Computed values

We ran CHGNet 0.3.0 (machine-learned potential) on barium ruthenium arsenide (BaRu$_{2}$As$_{2}$) (I4/mmm, no. 139) (at 20 GPa) and found that its volume is 17.6 Å³ per atom.

We ran DFT-LDA on gold indium telluride (AuInTe$_{2}$) (P$\bar{6}$m2, no. 187) (at 2 GPa) and found that its volume is 30.9 Å³ per atom.

We ran GGA-PBEsol on SbGa$_{3}$N$_{2}$P$_{2}$ (Pm, no. 6) (at 20 GPa) and found that its volume is 13.3 Å³ per atom.

Measurements on Co3Se4 (C2/m) find a volume of 16.29 Å³/atom (diffraction). When spinel Co3Se4 (Fd-3m) is calculated with GGA-PBE, the volume is 17.0 Å³ per atom.

When In3Ga2P5 (R3m) (-3% biaxial strain in the (0001) plane) is calculated with GFN1-xTB (tight binding), the volume is 23.6 Å³ per atom.

We ran DFT-LDA on Sb$_{2}$AlAs$_{3}$ (I$\bar{4}$m2, no. 119) and found that its volume is 27.4 Å³ per atom.

Experimentally, unstrained TaSnS2 (P63/mmc) has a volume of 20.49 Å³/atom (diffraction). We ran GGA-PBEsol on tantalum tin sulfide (TaSnS$_{2}$) (P6$_{3}$/mmc, no. 194) (-1% biaxial strain in the (0001) plane) and found that its volume is 20.0 Å³ per atom.

We ran PET-OMat-S (machine-learned potential) on yttrium scandium indium nitride (Y$_{6}$ScInN$_{8}$) (P2/m, no. 10) (-0.5% biaxial strain in the (001) plane) and found that its volume is 14.0 Å³ per atom.

Measurements on BeCl2 (Ibam) find a volume of 22.58 Å³/atom (diffraction). When α-beryllium chloride is calculated with r2SCAN+D3(BJ), the volume is 21.6 Å³ per atom.

As measured, Na2S (Fm-3m) has a volume of 23.39 Å³/atom (diffraction). We ran GGA-PBE on Na$_{2}$S (sodium sulfide) (P6$_{3}$/mmc, no. 194) and found that its volume is 20.8 Å³ per atom.

We ran r²SCAN on titanium niobium nitride (Ti$_{2}$Nb$_{3}$N$_{5}$) (C2/m, no. 12) and found that its volume is 10.2 Å³ per atom.

Measurements on HfGeO4 (I41/a) find a volume of 10.34 Å³/atom (diffraction). When HfGeO$_{4}$ (hafnium germanate) (P$\bar{4}$m2, no. 115) is calculated with GGA-PBE, the volume is 10.8 Å³ per atom.

When V2NbMoO8 (Cmmm) is calculated with SevenNet-0 (machine-learned potential), the volume is 11.4 Å³ per atom.

When iridium silicide (Ir$_{2}$Si) (P6$_{3}$/mmc, no. 194) (at 20 GPa) is calculated with PET-OMAD-S (machine-learned potential), the volume is 12.7 Å³ per atom.

We ran revTPSS on magnesium zinc oxide (Mg$_{2}$ZnO$_{3}$) (P$\bar{3}$m1, no. 164) (+1% biaxial strain in the (0001) plane) and found that its volume is 9.7 Å³ per atom.

When In$_{3}$GaP$_{2}$As$_{2}$ (Cm, no. 8) (+2% biaxial strain in the (001) plane) is calculated with PET-MAD-S 1.6 (machine-learned potential), the volume is 26.2 Å³ per atom.

We ran GGA-PBE on platinum palladium silicide (PtPdSi$_{2}$) (Pmc2$_{1}$, no. 26) (+3.6% biaxial strain in the (010) plane) and found that its volume is 15.8 Å³ per atom.

We ran GGA-PBEsol on bismuth gallium indium sulfide (Bi$_{2}$GaInS$_{6}$) (P$\bar{6}$m2, no. 187) (+1.5% uniaxial strain along [0001]) and found that its volume is 24.4 Å³ per atom.

We ran GGA-PBE on Ge3Si3N8 (Imm2) (-2% biaxial strain in the (001) plane) and found that its volume is 9.1 Å³ per atom.

When tantalum tungsten nitride (TaW$_{3}$N$_{4}$) (Amm2, no. 38) (+1% biaxial strain in the (001) plane) is calculated with GGA-PBE, the volume is 10.7 Å³ per atom.

When Sn$_{2}$GePb$_{2}$ (Imm2, no. 44) is calculated with r²SCAN, the volume is 35.3 Å³ per atom.

When aluminum indium gallium oxide (AlIn$_{2}$GaO$_{6}$) (R3, no. 146) is calculated with DFT-LDA, the volume is 10.6 Å³ per atom.

We ran GGA-PBEsol on Pt3Zn3Ge2 (Pm) (-2.4% biaxial strain in the (001) plane) and found that its volume is 15.5 Å³ per atom.

We ran GGA-PBEsol on Ba3WO6 (Fm-3m) and found that its volume is 17.0 Å³ per atom.

When LiPtF6 (R-3) is calculated with SevenNet-l3i5 (machine-learned potential), the volume is 13.1 Å³ per atom.

When TiCrC2 (R-3m) is calculated with SevenNet-0 (machine-learned potential), the volume is 9.2 Å³ per atom.

In experiments on unstrained Na2CO3 (C2/m), the volume is 11.52 Å³/atom (diffraction). We ran GGA-PBE on Na$_{2}$CO$_{3}$ (sodium carbonate) (C2/m, no. 12) (+0.75% biaxial strain in the (001) plane) and found that its volume is 12.1 Å³ per atom.

We ran PET-OMat-S (machine-learned potential) on nickel aluminum carbide (Ni$_{9}$Al$_{3}$C) (P4/mmm, no. 123) (+2.4% biaxial strain in the (001) plane) and found that its volume is 11.2 Å³ per atom.

We ran SevenNet-0 (machine-learned potential) on NaLiAs$_{2}$F$_{12}$ (R$\bar{3}$m, no. 166) and found that its volume is 15.3 Å³ per atom.

When ordered Ga$_{0.2}$Al$_{0.8}$Sb (Imm2, no. 44) (+1% uniaxial strain along [010]) is calculated with GGA-PBEsol, the volume is 29.3 Å³ per atom.

Measurements on Mg (P63/mmc) find a volume of 23.24 Å³/atom (diffraction). We ran r²SCAN on Mg (magnesium) (Fm$\bar{3}$m, no. 225) and found that its volume is 22.6 Å³ per atom.

When gold gallium antimonide (Au$_{6}$GaSb) (Pmm2, no. 25) is calculated with GGA-PBEsol, the volume is 18.0 Å³ per atom.